Calculated properties

When a rocksalt LaAs(110) slab in Fm-3m (19.7 Å thin film) is calculated with DFT (PBE), the work function is 3.40 eV. We ran r2SCAN meta-GGA on a (100) film of LaScTe (about 9 Å thick (on the ordered crystal's own axes), with W for the outermost Sc) and found that its work function is 2.64 eV. When a bcc Mo(110) slab (15.7 Å thin film) is calculated with DFT (PBE), the work function is 4.52 eV. In the lab, the (110) surface of Mo (Im-3m) shows a work function of 4.95 eV ((110) face). When a sheet of HfSeTe in P3m1 (2 layers) is calculated with DFT-LDA, the work function is 5.16 eV.